Calculations on a two-dimensional crystal of SnHgSeTe (+1.5% in-plane biaxial strain) with DFT-PBE (remark: doubtful) yield an E$_{vac}$ − E$_{VBM}$ of 4.8 eV. Calculations on DyNiSb (F-43m) with DFT-PBE yield a magnetic moment per atom of 1.6 μB/atom. Calculations on NaMnF$_{3}$ (Pm$\bar{3}$m) with DFT-PBE yield a maximum atom-resolved spin moment of 4.498 μB. With DFT (r2SCAN), we obtain for PtHg$_{4}$ (Im$\bar{3}$m) an atomic volume of 25 Å³ per atom. In the lab, PtHg4 (Im-3m) shows a volume of 23.67 Å³/atom (diffraction). Calculations on ZnSiO$_{3}$ (R32) ((0001)-plane biaxial strain: +1%) with DFT-PBEsol yield a lattice parameter a of 4.965 Å, a c of 12.71 Å, a calculated density of 5.195 g/cm^3, an average distance from each atom to its closest neighbor of 1.845 Å, a minimum distance from O to its nearest neighbors of 1.796 Å and a distance from oxygen to the furthest atom in its first coordination sphere of 1.957 Å. Experimentally, unstrained ZnSiO3 (amorphous) has a density of 3.86 g/cm³ (glass). With DFT-PBEsol, we obtain for PbSnHf$_{2}$O$_{6}$ (P4/mmm) (remark: without LO-TO splitting) a highest phonon wavenumber at q = 0 (without LO–TO splitting) of 773 cm^-1. With PET-OMat-S+D3(BJ) (machine-learned potential), we obtain for Lu2MnS4 (Fd-3m) (+1.5% uniaxial strain along [110]) an E$_{strain}$ of 1.046 meV/atom and a uniaxial stress σ (positive in tension) of 0.901 GPa. With DFT (LDA), we obtain for ordered MoSe$_{0.25}$Te$_{1.75}$ (Pm) ((001) plane strained biaxially by +3%, remaining dimensions unchanged) a calculated band gap of 0.4 eV. Calculations on monoclinic ordered RuCl1.5Br1.5 (Pm, #6) with DFT (LDA) (remark: doubtful) yield a near-Fermi-level density of states (DOS, window half-width ≈ 0.4 eV) of 0.587 states/eV per atom. With HSEsol, we obtain for a sheet of CoCl2 a magnetic moment per atom of 1.0 μB/atom. Calculations on 3R-WS$_{2}$ (R3m) ((10$\bar{1}$0)-plane biaxial strain: -1%) with SevenNet-l3i5+D3(BJ) (machine-learned potential) yield an E$_{strain}$ of 1.332 meV/atom and a half-trace of the in-plane stress tensor (compression negative) of -1.264 GPa. Calculations on InGa$_{3}$Al$_{2}$Sb$_{6}$ (Cm) (-2.4% [010] uniaxial strain) with DFT-PBEsol yield a lattice parameter a of 22.93 Å, a b-axis length of 4.281 Å, a c of 7.651 Å, a calculated density of 5.214 g/cm^3, an average distance from each atom to its closest neighbor of 2.653 Å and a minimum distance from Sb to its nearest neighbors of 2.620 Å. Calculations on AgCrS$_{2}$ (R3m) (-0.75% [1$\bar{1}$00] uniaxial strain) with SevenNet-0 (machine-learned potential) yield an E$_{strain}$ of 0.206 meV/atom and a uniaxial stress σ (positive in tension) of -0.475 GPa. Calculations on Na$_{2}$SrSnO$_{4}$ (P$\bar{6}$m2) with DFT-PBE yield an effective mass of electrons of 0.44 m0. Calculations on 2H-Si with optB88-vdW yield an atomic volume of 21 Å³ per atom. As measured, Si (Fd-3m) has a volume of 20.02 Å³/atom (diffraction). With r2SCAN+D3(BJ), we obtain for MgGeO3 (C2/m) (remark: doubtful: it includes the strain energy of another functional's geometry) an E$_{f}$ of -2.4 eV atom⁻¹. Experimentally, MgGeO3 (phase not stated) has a formation enthalpy of -1208.3 kJ/mol (298 K). Calculations on LuIn$_{2}$GaO$_{6}$ (R3) with PET-MAD-S 1.6 (machine-learned potential) yield a bulk modulus K of 177 GPa. Calculations on AuCrC2O6 (R-3) with DFT (LDA) (remark: doubtful) yield a magnetic moment per atom of 0.3 μB/atom. With DFT-PBE, we obtain for CsCl-type MgAg a calculated density of 5.921 g/cm^3, an average distance from each atom to its closest neighbor of 2.888 Å, a lattice parameter a of 3.334 Å and a mean Ag-site bond distance (CN = 8) of 2.888 Å. Measurements on it find a density of 6.05 g/cm³ (beta', single crystal, 250 K) and a = 3.23 Å (diffraction). Calculations on ordered Sn$_{0.25}$Si$_{0.75}$ (R3m) (+1.5% strain along [11$\bar{2}$0], no Poisson relaxation) with DFT-PBEsol yield an average distance from each atom to its closest neighbor of 2.417 Å, a minimum distance from Si to its nearest neighbors of 2.348 Å and a distance from silicon to the furthest atom in its first coordination sphere of 2.602 Å. Calculations on GeSi$_{13}$ (Cm) ((001)-plane biaxial strain: -4.5%) with MACE-MPA-0 (machine-learned potential) yield an E$_{strain}$ of 40.27 meV/atom and a half-trace of the in-plane stress tensor (compression negative) of -7.042 GPa. With SCAN, we obtain for Pt2CoNi (I-4m2) (remark: doubtful: it includes the strain energy of another functional's geometry) an E$_{f}$ of -0.2 eV atom⁻¹. Calculations on Cu2Mn2AsSb (P21/m) (-4.5% uniaxial strain along [100]) with DFT-PBE yield a near-Fermi-level density of states (DOS, window half-width ≈ 0.4 eV) of 0.566 states/eV per atom, a spin polarization near E$_{F}$ of -31.86 %, a maximum atom-resolved spin moment of 3.519 μB, an E$_{strain}$ of 10.48 meV/atom and a uniaxial stress σ (positive in tension) of -4.630 GPa. With DFT-PBEsol, we obtain for CaCdGeP$_{2}$ (P6$_{3}$mc) (+1% [11$\bar{2}$0] uniaxial strain) an average strain perpendicular to the loading direction of -0.390 %. Calculations on ordered Si$_{0.5}$Ge$_{0.5}$ (P6$_{3}$/mmc) with GFN1-xTB (tight binding) yield a near-Fermi-level density of states (DOS, window half-width ≈ 0.2 eV) of 0.494 states/eV per atom, a mean Fermi speed of 6.309 10⁵ m/s and a ΔE relative to Pmma of 381.8 meV/atom. With DFT-PBEsol, we obtain for ordered AlP$_{0.5}$Sb$_{0.5}$ (P$\bar{4}$m2) (keeping the Al$_{2}$AsSb lattice) a c$_{33}$ of 84.86 GPa and a c$_{44}$ of 42.79 GPa. Calculations on MoVSe$_{4}$ (P$\bar{6}$m2) with rev-vdW-DF2 yield a calculated density of 6.319 g/cm^3, an average distance from each atom to its closest neighbor of 2.516 Å, a lattice parameter a of 3.311 Å, a c of 12.81 Å and a mean Se-site bond distance (CN = 3) of 2.516 Å. Calculations on ordered Na$_{0.5}$Li$_{0.5}$AgSe (P4mm) with PET-OMat-S (machine-learned potential) yield an atomic volume of 21 Å³ per atom. With DFT-PBEsol, we obtain for tetragonal PbTiO$_{3}$ (P4mm) (+1.6% [110] uniaxial strain) a directionally averaged hole effective mass (harmonic mean) of 0.472 m0, an E$_{strain}$ of 1.798 meV/atom and a uniaxial stress σ (positive in tension) of 2.853 GPa. Calculations on ZrSi3O8 (P3m1) (on the lattice of TiSi3O8) with DFT (r2SCAN) yield a calculated min. direct gap of 5.082 eV. Calculations on Ta$_{2}$VN$_{3}$ (P$\bar{6}$) ((0001)-plane biaxial strain: -1.5%) with LAK yield an atomic volume of 11 Å³ per atom. With DFT-PBE, we obtain for Ni2PI (Cm) a lattice parameter a of 6.522 Å, a b-axis length of 3.714 Å, a c of 6.113 Å, a calculated density of 6.250 g/cm^3, an average distance from each atom to its closest neighbor of 2.316 Å and a β (conventional cell) of 99.02 deg.